Task: estimate the PET-OMAD-S (machine-learned potential) result for RhCu5Al2 (space group R-3m).
Answer: C44 33.57 GPa, VRH Poisson's ratio 0.401, longitudinal acoustic velocity (polycrystalline average) 4.981 km/s, transverse acoustic velocity vT in polycrystalline form 2.025 km/s and ΘD (elastic) 296.2 K

Q: What does PET-OMat-S (machine-learned potential) give for Mg2PbBiBr3 (space group P4/mmm)?
A: The C44 is 10.28 GPa.

Task: estimate the PET-OMat-S (machine-learned potential) result for Au5Ag3Sn8 (space group P-3m1).
Answer: C44 20.10 GPa, VRH Poisson's ratio 0.393, longitudinal acoustic velocity (polycrystalline average) 2.933 km/s, transverse acoustic velocity vT in polycrystalline form 1.233 km/s and ΘD (elastic) 143.9 K

Q: What does r2SCAN give for SnSiO4 (space group P-42_1m)?
A: The C44 is 137.6 GPa, the VRH Poisson's ratio is 0.258, the longitudinal acoustic velocity (polycrystalline average) is 8.539 km/s, the transverse acoustic velocity vT in polycrystalline form is 4.877 km/s and the ΘD (elastic) is 753.6 K.

Q: What does PBEsol give for Pt (platinum) (space group Fm-3m)?
A: The C44 is 79.01 GPa, the VRH Poisson's ratio is 0.393, the longitudinal acoustic velocity (polycrystalline average) is 4.197 km/s, the transverse acoustic velocity vT in polycrystalline form is 1.762 km/s and the ΘD (elastic) is 240.6 K.
Experimentally, it has a C44 of 76.5 GPa (single crystal, 300 K), a Poisson's ratio of 0.38 (polycrystal, 295 K), a longitudinal speed of sound of 3.96 km/s (polycrystal, 293 K), a transverse speed of sound of 1.67 km/s (polycrystal, 293 K) and a Debye temperature of 225 K.

Q: What does PBE give for WSe3 (space group Pm-3m)?
A: The C44 is 15.74 GPa.

Q: What does PET-MAD-S 1.6 (machine-learned potential) give for ScTaP2 (space group P-3m1)?
A: The C44 is 108.8 GPa.

Task: estimate the GFN1-xTB (tight binding) result for SnPbSi14 (space group P-42m).
Answer: C44 44.61 GPa

Q: What does PET-OMAD-S (machine-learned potential) give for Ga2PAs (space group P3m1)?
A: The C44 is 32.90 GPa, the VRH Poisson's ratio is 0.259, the empirically estimated Vickers hardness is 6.086 GPa, the longitudinal acoustic velocity (polycrystalline average) is 5.097 km/s, the transverse acoustic velocity vT in polycrystalline form is 2.907 km/s and the ΘD (elastic) is 346.7 K.

Task: estimate the rigid-ion Morse (force field) result for Ca2TiSnO6 (space group P4/mmm).
Answer: C44 97.09 GPa, VRH Poisson's ratio 0.254, longitudinal acoustic velocity (polycrystalline average) 7.994 km/s, transverse acoustic velocity vT in polycrystalline form 4.588 km/s and ΘD (elastic) 659.8 K

Task: estimate the MACE-MPA-0 (machine-learned potential) result for RuIrNiSi6 (space group P3m1).
Answer: C44 25.52 GPa

Task: estimate the LDA result for β1-trinickel silicide.
Answer: C44 153.2 GPa, VRH Poisson's ratio 0.296, longitudinal acoustic velocity (polycrystalline average) 7.157 km/s, transverse acoustic velocity vT in polycrystalline form 3.850 km/s and ΘD (elastic) 592.7 K

Task: estimate the rigid-ion Morse (force field) result for wurtzite magnesium monoxide (space group P6_3mc).
Answer: C44 40.75 GPa, VRH Poisson's ratio 0.388, longitudinal acoustic velocity (polycrystalline average) 7.415 km/s, transverse acoustic velocity vT in polycrystalline form 3.178 km/s and ΘD (elastic) 466.3 K
Experiment gives MgO (Fm-3m) a Debye temperature of 946 K (calorimetric, low-temperature limit). Experiment gives MgO (cubic, Fm-3m) a Poisson's ratio of 0.175 (293 K, polycrystal average from single-crystal data). Experiment gives MgO (periclase, Fm-3m) a longitudinal speed of sound of 9.68 km/s and a transverse speed of sound of 5.964 km/s (polycrystal, 307.6 K).

Q: What does MACE-MPA-0 (machine-learned potential) give for Mn2PtNi9 (space group P4/mmm)?
A: The C44 is 123.1 GPa, the VRH Poisson's ratio is 0.289, the longitudinal acoustic velocity (polycrystalline average) is 5.708 km/s, the transverse acoustic velocity vT in polycrystalline form is 3.110 km/s and the ΘD (elastic) is 454.9 K.

Q: What does PBEsol give for In2AlAs2Sb (space group P3m1)?
A: The C44 is 23.48 GPa, the VRH Poisson's ratio is 0.297, the empirically estimated Vickers hardness is 3.804 GPa, the longitudinal acoustic velocity (polycrystalline average) is 4.123 km/s, the transverse acoustic velocity vT in polycrystalline form is 2.215 km/s and the ΘD (elastic) is 241.1 K.

Q: What does PET-OMat-S (machine-learned potential) give for Fe2PI (space group R-3m)?
A: The C44 is 31.08 GPa, the VRH Poisson's ratio is 0.119, the longitudinal acoustic velocity (polycrystalline average) is 3.777 km/s, the transverse acoustic velocity vT in polycrystalline form is 2.485 km/s and the ΘD (elastic) is 319.7 K.

Task: estimate the PET-MAD-S 1.6 (machine-learned potential) result for Sn3C2Ge (space group I-4m2).
Answer: C44 53.54 GPa

Q: What does PET-OMat-S+D3(BJ) (machine-learned potential) give for La2Se3 (dilanthanum triselenide) (space group R-3m)?
A: The C44 is 9.95 GPa and the VRH Poisson's ratio is 0.317.

Task: estimate the PET-OMAD-S (machine-learned potential) result for delta-tungsten mononitride.
Answer: C44 79.25 GPa, VRH Poisson's ratio 0.351, longitudinal acoustic velocity (polycrystalline average) 5.654 km/s, transverse acoustic velocity vT in polycrystalline form 2.707 km/s and ΘD (elastic) 419.1 K

Task: estimate the SevenNet-l3i5 (machine-learned potential) result for CsBa2PBr2 (space group P-6m2).
Answer: C44 9.45 GPa, VRH Poisson's ratio 0.294, longitudinal acoustic velocity (polycrystalline average) 2.954 km/s, transverse acoustic velocity vT in polycrystalline form 1.594 km/s and ΘD (elastic) 153.0 K

Q: What does PET-OMat-S (machine-learned potential) give for Ta2MoN3 (space group P-6)?
A: The C44 is 161.8 GPa.

Q: What does GFN1-xTB (tight binding) give for HfSi7C8 (space group P3m1)?
A: The C44 is -6.94 GPa.

Task: estimate the PBEsol result for InBPAs (space group R3m).
Answer: C44 43.32 GPa

Q: What does PET-OMAD-S (machine-learned potential) give for BeCd3S3Se (space group R3m)?
A: The C44 is 16.75 GPa, the VRH Poisson's ratio is 0.373, the longitudinal acoustic velocity (polycrystalline average) is 4.189 km/s, the transverse acoustic velocity vT in polycrystalline form is 1.886 km/s and the ΘD (elastic) is 223.3 K.

Task: estimate the revPBE result for rock-salt columbium carbide (space group Fm-3m).
Answer: C44 166.6 GPa, VRH Poisson's ratio 0.225, longitudinal acoustic velocity (polycrystalline average) 8.614 km/s, transverse acoustic velocity vT in polycrystalline form 5.129 km/s and ΘD (elastic) 750.5 K
When it is measured, the C44 is 150 GPa (rock salt, single crystal), the Poisson's ratio is 0.22 (experiment of Brown et al. 1966) and the Debye temperature is 790 K (calorimetric, T³ term of the low-temperature heat capacity).

Task: estimate the SevenNet-0 (machine-learned potential) result for Ni2SSe (space group P3m1).
Answer: C44 8.41 GPa, VRH Poisson's ratio 0.438, longitudinal acoustic velocity (polycrystalline average) 4.062 km/s, transverse acoustic velocity vT in polycrystalline form 1.349 km/s and ΘD (elastic) 178.1 K

Q: What does SevenNet-l3i5 (machine-learned potential) give for LuAl3O6 (space group R3)?
A: The C44 is 98.94 GPa, the VRH Poisson's ratio is 0.275, the longitudinal acoustic velocity (polycrystalline average) is 7.376 km/s, the transverse acoustic velocity vT in polycrystalline form is 4.112 km/s and the ΘD (elastic) is 638.3 K.

Task: estimate the EAM (force field) result for PtNiAl4 (space group I422).
Answer: C44 14.07 GPa, VRH Poisson's ratio 0.437, longitudinal acoustic velocity (polycrystalline average) 3.333 km/s, transverse acoustic velocity vT in polycrystalline form 1.114 km/s and ΘD (elastic) 149.5 K

Task: estimate the PET-MAD-S 1.6 (machine-learned potential) result for AlB4N5 (space group R3m).
Answer: C44 179.7 GPa

Q: What does GFN1-xTB (tight binding) give for wurtzite GaN (space group P63mc)?
A: The C44 is 42.48 GPa, the VRH Poisson's ratio is 0.271, the empirically estimated Vickers hardness is 7.991 GPa, the longitudinal acoustic velocity (polycrystalline average) is 5.600 km/s, the transverse acoustic velocity vT in polycrystalline form is 3.141 km/s and the ΘD (elastic) is 443.1 K.
Experimentally, it has a C44 of 105 GPa (wurtzite), a Poisson's ratio of 0.255 (isotropic average of measured elastic constants), a Knoop hardness of 10.8 GPa (wurtzite, 300 K), a longitudinal speed of sound of 7.799 km/s (single crystal, average of measured single-crystal elastic constants), a transverse speed of sound of 4.44 km/s (from the single-crystal elastic constants) and a Debye temperature of 600 K (wurtzite).

Task: estimate the SevenNet-l3i5 (machine-learned potential) result for MgZn3HfO6 (space group R3m).
Answer: C44 47.49 GPa

Q: What does PBE+D3(BJ) give for wurtzite indium mononitride (space group P6_3mc) (remark: doubtful)?
A: The C44 is 45.08 GPa, the VRH Poisson's ratio is 0.324, the empirically estimated Vickers hardness is 7.710 GPa, the longitudinal acoustic velocity (polycrystalline average) is 5.376 km/s, the transverse acoustic velocity vT in polycrystalline form is 2.742 km/s and the ΘD (elastic) is 364.9 K.
In experiments on InN (P63mc), the nanoindentation hardness is 8.8 GPa (295 K, nanoindentation on the basal faces) and the Debye temperature is 660 K (298 K). In experiments on InN (P63mc), the C44 is 55 GPa (film, grazing-incidence inelastic x-ray scattering).